Q: What does DFT-PBEsol give for Ca2AuCuP2 (space group P-6m2, No. 187)?
A: The volume is 19.2 Å^3/atom.

Task: estimate the PET-MAD-S 1.6+D3(BJ) (machine-learned potential) result for Ba3RaF8 (space group Pm-3m, No. 221).
Answer: volume 20.1 Å^3/atom

Q: What does DFT-r2SCAN give for Nb4AsP3 (space group Pmm2) (-1.5% biaxial strain in the (001) plane)?
A: The volume is 16.1 Å^3/atom.

Task: estimate the PET-OMat-S (machine-learned potential) result for K2BeGeTe4 (space group I-4, No. 82) (+3% isotropic strain within the (001) plane).
Answer: volume 35.6 Å^3/atom

Task: estimate the SevenNet-0 (machine-learned potential) result for RuCuAl2 (space group Cm, No. 8) (remark: doubtful: it relaxed to a cell whose proportions differ from the given one's by over 8%).
Answer: volume 13.6 Å^3/atom

Task: estimate the BLYP result for CaMg2Sb2 (space group P-3m1) (+0.5% uniaxial strain along [11-20]).
Answer: volume 30.1 Å^3/atom
When unstrained CaMg2Sb2 (P-3m1) is measured, the volume is 28.51 Å³/atom (diffraction).

Q: What does PET-OMat-S (machine-learned potential) give for Zr2TiC3 (space group I4/mmm)?
A: The volume is 12.2 Å^3/atom.

Q: What does DFT (LDA) give for CaTe (space group P63/mmc) (at 1.5 GPa)?
A: The volume is 29.4 Å^3/atom.
In experiments on CaTe (Fm-3m) at ambient pressure, the volume is 31.93 Å³/atom (diffraction).

Task: estimate the PET-OMAD-S (machine-learned potential) result for Nb2PtAl3 (space group Cmmm).
Answer: volume 15.6 Å^3/atom

Q: What does DFT (LDA) give for BeH2 (space group I-42d)?
A: The volume is 7.3 Å^3/atom.
In the lab, BeH2 (Ibam) shows a volume of 8.09 Å³/atom (diffraction).

Q: What does AM05 give for CaMg2As2O8 (space group P-3)?
A: The volume is 14.9 Å^3/atom.

Task: estimate the DFT-HSE06 result for HfTaCu (space group P4/mmm, No. 123).
Answer: volume 17.6 Å^3/atom

Task: estimate the B3PW91 result for ordered Cs0.75Rb0.25Au (space group Pm-3m, No. 221).
Answer: volume 51.0 Å^3/atom

Q: What does r2SCAN+rVV10 give for Ni3Zn3Ge (space group R-3m, No. 166)?
A: The volume is 12.8 Å^3/atom.

Q: What does SevenNet-l3i5 (machine-learned potential) give for BaSnTeO6 (space group P-6c2, No. 188)?
A: The volume is 16.6 Å^3/atom.

Q: What does BEEF-vdW give for ordered In0.25Al0.75P0.75As0.25 (space group P3m1, No. 156)?
A: The volume is 22.9 Å^3/atom.